body-centered cubic Na by WC => atomic volume 36.9 Å^3/atom [expt.: volume 39.49 Å³/atom (293 K, diffraction)]
B2 ZnY (space group Pm-3m) by r²SCAN => atomic volume 22.6 Å^3/atom [expt.: volume 22.90 Å³/atom (diffraction)]
Al2InSc2N5 (space group Immm), P = 3 GPa by GGA-PBEsol => atomic volume 10.3 Å^3/atom
2H-Ag by SevenNet-l3i5 (machine-learned potential) => atomic volume 18.1 Å^3/atom [expt.: volume 17.81 Å³/atom (diffraction)]
ZnSiN2 (space group P3m1), at 3 GPa by GGA-PBE => atomic volume 10.6 Å^3/atom
GaFe2O4 (space group Imma), biaxial ε_∥ = +1%, (100) plane by GGA-PBEsol => atomic volume 10.4 Å^3/atom
Co (space group Im-3m) by PET-OMat-S (machine-learned potential) => atomic volume 11.0 Å^3/atom [expt.: Co (Fm-3m): volume 11.17 Å³/atom (diffraction)]
Fe3MnN (space group P4/mmm) by MACE-MPA-0 (machine-learned potential) => atomic volume 10.6 Å^3/atom
Ca4CTeI2 (space group C2/m) by GGA-PBE => atomic volume 30.1 Å^3/atom
Cu2Co2AsSb (space group P4mm) by GGA-PBE => atomic volume 14.6 Å^3/atom
Al4Te2SeS (space group Pm), biaxial ε_∥ = +1%, (100) plane by PET-OMat-S (machine-learned potential) => atomic volume 29.3 Å^3/atom
MoRu2IrO8 (space group Imm2), at 10 GPa by GGA-PBEsol => atomic volume 10.2 Å^3/atom
Ni2ReSi (space group Fm-3m) by optB86b-vdW => atomic volume 12.0 Å^3/atom
Al4NPAs2 (space group Pmm2) by PBE+D3(BJ) => atomic volume 19.9 Å^3/atom
NbTaP2 (space group Imm2), biaxial ε_∥ = +1.6%, (001) plane by GGA-PBEsol => atomic volume 15.8 Å^3/atom
TaHf2S5Se (space group P3m1), uniaxially strained by +2% along [1-100] by PBE+D3(BJ) => atomic volume 21.2 Å^3/atom
AsSbSeTe2 (space group Imm2) by GGA-PBEsol => atomic volume 26.6 Å^3/atom
AlScLa2O6 (space group I4/m) by PET-OMat-S (machine-learned potential) => atomic volume 12.3 Å^3/atom
α-SnO, biaxial ε_∥ = +2.4%, (001) plane by PBE+D3 => atomic volume 19.0 Å^3/atom [expt.: unstrained SnO (P4/nmm): volume 17.46 Å³/atom (diffraction)]
Cd2SeTe (space group R3m) by Stillinger-Weber (force field) => atomic volume 30.7 Å^3/atom
MoVC (space group P3m1) by GGA-PBE => atomic volume 11.8 Å^3/atom
Ni2PdCo2 (space group R-3m), P = 5 GPa by GGA-PBEsol => atomic volume 11.2 Å^3/atom
Pb4C3Ge (space group P-4m2), biaxial ε_∥ = -1%, (001) plane by r²SCAN => atomic volume 21.6 Å^3/atom
TaZn2 (space group Cmmm) by MACE-MPA-0 (machine-learned potential) => atomic volume 15.5 Å^3/atom
Ta2YLuO8 (space group C2) by GGA-PBE => atomic volume 12.4 Å^3/atom
rock salt ScSb by GGA-PBEsol => atomic volume 24.5 Å^3/atom [expt.: volume 25.05 Å³/atom (diffraction)]
ZrHfCN (space group R3m) by r²SCAN => atomic volume 12.3 Å^3/atom
HfZrO4 (space group P-4m2) by GGA-PBEsol => atomic volume 10.9 Å^3/atom
Na2H2SbBr (space group Pm) by GGA-PBE => atomic volume 22.6 Å^3/atom
SnSi2Ge3 (space group I-4m2), biaxial ε_∥ = -1.5%, (001) plane by GGA-PBE => atomic volume 23.9 Å^3/atom
NbTa2Si6 (space group C222) by r²SCAN => atomic volume 14.5 Å^3/atom
AlNbTiC (space group P-6m2) by PET-MAD-S 1.6 (machine-learned potential) => atomic volume 14.1 Å^3/atom